Computed values

CdPTe3 (R-3) / HSE03 / calculated direct gap E_g,dir: 1.048 eV
ZnS (P3m1), (0001) biaxial strain, ε = -1.2% / DFT-PBE / calculated direct gap E_g,dir: 2.056 eV; vs measured: unstrained ZnS (sphalerite, F-43m): band gap 3.6 eV
InGaS3 (R-3), +0.75% axial strain in the [0001] direction / HSE06@PBE / calculated direct gap E_g,dir: 1.229 eV; vs measured: unstrained InGaS3 (P61): band gap 2.73 eV (imaging spectroscopic ellipsometry)
Al3InN4 (P-43m) / GW (G0W0@PBE) / calculated direct gap E_g,dir: 3.679 eV
InAlN2 (P3m1) / DFT-PBE / calculated direct gap E_g,dir: 1.043 eV; vs measured: Al0.5In0.5N (alloy, wurtzite, P63mc): optical gap 2.56 eV (film, sputtered on sapphire, degenerate n-type 10^20-10^21 cm-3, Burstein-Moss shifted)
ScCu3In2O6 (C2/m) / DFT-PBEsol / calculated direct gap E_g,dir: 1.231 eV
cubic perovskite PbSnO3 / DFT (r2SCAN) / calculated direct gap E_g,dir: 3.348 eV; vs measured: PbSnO3 (Fd-3m): band gap 2.8 eV (powder, UV-vis diffuse reflectance)
Mn2PCl (R-3m) / DFT (r2SCAN) / calculated direct gap E_g,dir: 2.306 eV
ZrTiSnSe6, sheet / hybrid DFT (HSE06) / calculated direct gap E_g,dir: 1.304 eV
Zr2Fe2AsI (R3m) / GW (G0W0@PBE) / calculated direct gap E_g,dir: 0.244 eV
HfSSe (P3m1) / GW (G0W0@PBE) / calculated direct gap E_g,dir: 2.507 eV
Ge5Se2Te3 (R-3m), at 1.5 GPa / hybrid DFT (HSE06) / calculated direct gap E_g,dir: 0.433 eV
GeSi5N8 (I-4), (100) biaxial strain, ε = +4.5% / r2SCAN+D3(BJ)-ATM / calculated direct gap E_g,dir: 3.815 eV
InBNP (P-6m2) / HSE06@PBE / calculated direct gap E_g,dir: 1.538 eV
Sb2Te3, sheet / HSE06@PBE / calculated direct gap E_g,dir: 1.312 eV
Zn6S4SeTe (P3m1) / AM05 / calculated direct gap E_g,dir: 0.253 eV
MgZn7O8 (Pm) / DFT-PBE / calculated direct gap E_g,dir: 0.984 eV
MgSnO2 (Imma) / AM05 / calculated direct gap E_g,dir: 2.014 eV
YCd4SbO4 (P4/mmm) / hybrid DFT (HSE06) / calculated direct gap E_g,dir: 0.558 eV
SiGe (Imm2) / hybrid DFT (HSE06) / calculated direct gap E_g,dir: 1.027 eV
Ge2SeTe (Pmn2_1) / DFT (r2SCAN) / calculated direct gap E_g,dir: 0.774 eV
TiO2 (P4_2/nmc) / HSE03 / calculated direct gap E_g,dir: 3.766 eV; vs measured: TiO2 (anatase, I41/amd): smallest direct gap 3.5 eV
Cd5HgSe6 (Cm), +1.2% uniaxial strain along [100] / DFT-PBE / calculated direct gap E_g,dir: 0.334 eV
Pb2TeS (P-4m2) / DFT (r2SCAN) (remark: doubtful: the gap is so narrow that the bands may be crossed or inverted) / calculated direct gap E_g,dir: 0.745 eV
Cs2NaAuCl6 (I4/mmm) / PBE+D3 / calculated direct gap E_g,dir: 1.127 eV
Ba3ZrTi2O9 (Pmm2) / r2SCAN+rVV10 / calculated direct gap E_g,dir: 2.938 eV
λ-Ta2O5, pressurized to 10 GPa / HSE06@PBE / calculated direct gap E_g,dir: 4.140 eV; vs measured: Ta2O5 (Amm2) at ambient pressure: band gap 4.0 eV (powder, diffuse reflectance)
In2GaAl3N6 (Cm), -0.75% biaxial strain in the (001) plane / DFT-PBEsol / calculated direct gap E_g,dir: 1.667 eV
WMoS4 (P-6m2) / TPSS / calculated direct gap E_g,dir: 1.543 eV; vs measured: Mo0.5W0.5S2 (alloy, 2H, P63/mmc): smallest direct gap 1.94 eV (80 K, reflectance spectroscopy)
cadmoselite (CdSe) / DFT-PBEsol / calculated direct gap E_g,dir: 0.539 eV; vs measured: band gap 1.7 eV (bulk)
SnHfSiO6 (P2) / HSE06@PBE / calculated direct gap E_g,dir: 5.116 eV
HfO2 (C2/m) / DFT-PBE / calculated direct gap E_g,dir: 5.220 eV; vs measured: HfO2 (phase not stated): smallest direct gap 5.9 eV